Computed values

MACE-MPA-0 (machine-learned potential) gives Pd8AuGe2 (C2/m) a volume of 16 Å³/atom.
GGA-PBEsol predicts that HfTi3C3Si (R3m) (ε_[0001] = +1%, uniaxial) has a volume of 12 Å³/atom.
PET-MAD-S 1.6 (machine-learned potential) gives WMo5N3 (P3m1) ((0001) biaxial strain, ε = +3%) a volume of 12 Å³/atom.
BLYP gives CdIn7 (Fm-3m) a volume of 30 Å³/atom.
r2SCAN meta-GGA predicts that Zr3TiC2In2 (P3m1) has a volume of 18 Å³/atom.
r2SCAN meta-GGA predicts that W (Im-3m) (-0.5% uniaxial strain along [110]) has a volume of 16 Å³/atom. Measurements on unstrained W (Im-3m) find a volume of 15.85 Å³/atom (diffraction).
r2SCAN meta-GGA gives Ti5W (Amm2) a volume of 17 Å³/atom.
r2SCAN+D3(BJ) gives Ne (neon) (Fm-3m) (remark: doubtful: two programs disagree under rVV10) a volume of 17 Å³/atom.
HISS predicts that Mn2Ni4PtPd (Pmmm) (+1.5% biaxial strain in the (001) plane) has a volume of 14 Å³/atom.
GGA-PBEsol gives Co2Pt (P-3m1) a volume of 12 Å³/atom.
GGA-PBEsol predicts that Rb2VSeCl5 (I4mm) has a volume of 26 Å³/atom.
HSE06 hybrid DFT gives Ta2Nb3Au (Cmmm) a volume of 18 Å³/atom.
r2SCAN meta-GGA gives ordered Mg0.25Zn0.75Se (P-43m) a volume of 24 Å³/atom.
MS0 gives cubic double perovskite lead scandium niobate a volume of 14 Å³/atom.
GGA-PBEsol gives K2SrTa2O7 (I4/mmm) (ε_[110] = -2%, uniaxial) a volume of 14 Å³/atom. In experiments on unstrained K2SrTa2O7 (I4/mmm), the volume is 14.42 Å³/atom (diffraction).
GGA-PBEsol predicts that SrP6 (Fddd) has a volume of 20 Å³/atom.
HSE06 hybrid DFT predicts that SrCu2PbSb2 (P-3m1) has a volume of 26 Å³/atom.
GGA-PBEsol gives Ru2FeAl (Fm-3m) (+0.8% biaxial strain in the (110) plane) (remark: not the ground state) a volume of 13 Å³/atom.
GGA-PBEsol predicts that UFeGa (P-62m) (ε_[0001] = +1.6%, uniaxial) has a volume of 16 Å³/atom.
OFR2 predicts that PdAg2Sn4 (C2/m) has a volume of 22 Å³/atom.
r2SCAN meta-GGA gives Ba2IrO4 (I4/mmm) ((001) biaxial strain, ε = +1%) a volume of 16 Å³/atom.
r2SCAN meta-GGA gives Nb5Si3 (pentaniobium trisilicide) (I4/mcm) ((110) biaxial strain, ε = -3.6%) a volume of 15 Å³/atom. Measurements on unstrained Nb5Si3 (I4/mcm) find a volume of 15.91 Å³/atom (diffraction).
GGA-PBEsol predicts that Cr2Mn3Al (P4/mmm) (pressurized to 5 GPa) has a volume of 11 Å³/atom.
GGA-PBEsol predicts that ZrNbGaC (P-6m2) has a volume of 15 Å³/atom.